DFT results

DFT-LDA run on rhombohedral Mn2InSbO6 in R3, no. 146 (remark: not the ground state) finished: average DOS within approximately ±0.2 eV of the Fermi level = 0.264 states/eV per atom, spin polarization ratio near the Fermi energy = 93.96 %, largest local spin magnetic moment μ_spin = 4.472 Bohr magnetons; vs lab value: Mn2InSbO6 (alloy, R3): ordered moment = 3.2 μB (for Mn, 2 K, neutron powder diffraction)
PET-OMat-S (machine-learned potential) run on rhombohedral ZnScSe2 in R-3m, no. 166 finished: formation energy = -1.00 eV atom⁻¹
r2SCAN meta-GGA run on VFeSb in F-43m, +1.5% uniaxial strain along [001] finished: atomic volume = 16.0 A^3/atom
r2SCAN+rVV10 run on rhombohedral In3GaSe2S2 in R3m, no. 160, +1.5% uniaxial strain along [11-20] finished: calculated VBM–CBM gap = 0.98 eV
PET-MAD-S 1.6+D3(BJ) (machine-learned potential) run on tetragonal KCl2F in P4/mmm, no. 123 finished: elastic constant C11 = 40.25 GPa, elastic constant C12 = 14.02 GPa, elastic constant C13 = 6.14 GPa, elastic constant C33 = 103.7 GPa, elastic constant C44 = -0.89 GPa
DFT-LDA run on monoclinic HfSn5Se12 in C2, no. 5 finished: conduction-band effective mass = 0.54 m_0
HSE06 hybrid DFT run on B2 ZnMn in Pm-3m, no. 221, on the lattice of TaMn finished: average DOS within approximately ±0.2 eV of the Fermi level = 0.301 states/eV per atom, spin polarization ratio near the Fermi energy = -29.78 %, largest local spin magnetic moment μ_spin = 4.156 Bohr magnetons; vs lab value: unstrained Mn0.50Zn0.50 (alloy, β1, CsCl type, Pm-3m): ordered moment = 3.4 μB (for Mn, canted, total Mn moment, neutron diffraction)
optB88-vdW run on rhombohedral Mg2Cd3Te5 in R-3m, no. 166 finished: average DOS within approximately ±0.2 eV of the Fermi level = 0.347 states/eV per atom
DFT (PBEsol) run on spinel Ge2SiN4, +3% biaxial strain in the (111) plane, other dimensions held finished: strain energy Es = 33.62 meV atom⁻¹, mean in-plane stress (negative in compression) = 17.80 GPa
DFT (PBEsol) run on orthorhombic Cs2PdPt2Se4 in Fmmm, no. 69 finished: hole effective mass (harmonic mean over directions) = 0.835 m_0, GH = 8.32 GPa, E_Hill = 21.99 GPa, highest Γ-point phonon frequency of the simulation cell = 245.3 1/cm, energy relative to the composition-weighted average of Cs2Pt3Se4 and Cs2Pd3Se4 in their Fmmm forms = -3.82 meV atom⁻¹, ν (Hill average) = 0.322
DFT (PBEsol) run on orthorhombic Fe2InB2 in Cmmm, no. 65, on the lattice of Fe2AlB2 finished: wavenumber of the lowest-lying optical phonon at the Brillouin zone centre (negative if imaginary) = 149.1 1/cm
HSE06 hybrid DFT run on rhombohedral YFeO3 in R-3c, no. 167, on the lattice of LaFeO3 finished: calculated VBM–CBM gap = 2.30 eV; vs lab value: YFeO3 (Pnma): band gap = 2.6 eV (n-type electrode)
HSE06 hybrid DFT run on tetragonal Pd4NiAu in P4/mmm, no. 123 finished: calculated VBM–CBM gap = 0.00 eV
BEEF-vdW run on CaPd2AgZn2 in P-3m1 (remark: without LO-TO splitting) finished: highest Γ-point phonon frequency = 180 1/cm
DFT-LDA run on orthorhombic Hg3CdS2Se2 in Cmm2, no. 35 finished: calculated VBM–CBM gap = 0.00 eV
HSE06 hybrid DFT run on K2AgOBr in P4/mmm finished: calculated VBM–CBM gap = 2.36 eV
r2SCAN meta-GGA run on hexagonal close-packed Pt finished: average DOS within approximately ±0.2 eV of the Fermi level = 1.689 states/eV per atom, mean magnitude of the group velocity on the Fermi surface = 4.144 10⁵ m/s
r2SCAN meta-GGA run on monoclinic KAgAlF6 in C2, no. 5 finished: average DOS within approximately ±0.2 eV of the Fermi level = 0.632 states/eV per atom
DFT (PBEsol) run on tetragonal Al2BP2As in I-4m2, no. 119 finished: hole effective mass (harmonic mean over directions) = 0.288 m_0, GH = 53.96 GPa, E_Hill = 136.6 GPa, elastic constant C11 = 176.8 GPa, elastic constant C12 = 35.23 GPa
DFT-LDA run on orthorhombic NbNi2Ga in Immm, no. 71 finished: average DOS within approximately ±0.4 eV of the Fermi level = 0.664 states/eV per atom
r2SCAN meta-GGA run on K3ClBr2 in P-3m1, at 1 GPa (remark: without LO-TO splitting) finished: highest Γ-point phonon frequency = 180 1/cm
SevenNet-0 (machine-learned potential) run on trigonal NaGeO6I in P312, no. 149 finished: wavenumber of the lowest-lying optical phonon at the Brillouin zone centre (negative if imaginary) = 121.0 1/cm
r2SCAN meta-GGA run on monoclinic Ti4PAsBiSb in P2/m, no. 10 finished: atomic volume = 19.2 A^3/atom
DFT (PBEsol) run on TaVCrRu in P4mm finished: elastic constant C13 = 165.5 GPa, elastic constant C33 = 462.7 GPa, elastic constant C44 = 74.14 GPa, ν (Hill average) = 0.327, longitudinal acoustic velocity (polycrystalline average) = 5.807 km s⁻¹, transverse elastic wave velocity in the polycrystal = 2.947 km s⁻¹